With PBEsol, at 300 K with vibrations, we obtain for Zr3NiO [#63] an atomic volume at room temperature with phonon contributions (PBEsol) of 15.76 Å³/atom.

Calculations on BaB2C5 [C2] with PBEsol, at 300 K with vibrations yield an atomic volume at room temperature with phonon contributions (PBEsol) of 13.26 Å³/atom.

When GaAs (F-43m) is measured, the volume is 22.59 Å³/atom (diffraction). Calculations on zincblende GaAs [#216] with PBEsol, at 300 K with vibrations yield an atomic volume at room temperature with phonon contributions (PBEsol) of 22.81 Å³/atom.

Calculations on Hf3Zr3IrAl2 [#189] with PBEsol, at 300 K with vibrations yield an atomic volume at room temperature with phonon contributions (PBEsol) of 20.11 Å³/atom.